Simulation summary

Mo2SeS3 [P21/m] by r2SCAN+rVV10 -> calculated VBM–CBM gap 0.9 eV [measured: Mo2SeS3 (alloy, P63/mmc): optical gap 1.79 eV (1 layer, photoluminescence)]
Cs3KS4 [Immm] by HSE06 -> calculated VBM–CBM gap 2.4 eV
bismuth scandium oxide (BiScO3) [R3c] by HSE06 -> calculated VBM–CBM gap 4.2 eV
Zr6CoAl2 [P-62m] by r²SCAN -> calculated VBM–CBM gap 0.0 eV